DFT results

1. ordered MoSi0.5Ge1.5 (Amm2): DFT-PBEsol incompressibility 189 GPa
2. Sr2Ag2Pd2ZnGe3 (P-4m2), 1 + 1 superlattice: PET-OMAD-S (machine-learned potential) incompressibility 81 GPa
3. ordered Mg0.5Zn0.5O (P3m1), 2 + 2 superlattice: DFT-r2SCAN incompressibility 137 GPa
4. dimolybdenum carbide (P-3m1): DFT-r2SCAN incompressibility 283 GPa; vs measured: Mo2C (Pbcn): bulk modulus = 307 GPa (by high-pressure x-ray diffraction)
5. Nb5RuSiGe (Pmm2), 1 + 1 superlattice: MACE-MPA-0 (machine-learned potential) incompressibility 203 GPa
6. Ta2Pd (P4/nmm): PET-OMat-S (machine-learned potential) incompressibility 186 GPa
7. La2Ni4InPb (Pmm2), 1 + 1 superlattice: PET-OMat-S (machine-learned potential) incompressibility 73 GPa
8. Rh2PtTi2Al2 (R3m), 1 + 1 superlattice: DFT-PBEsol incompressibility 181 GPa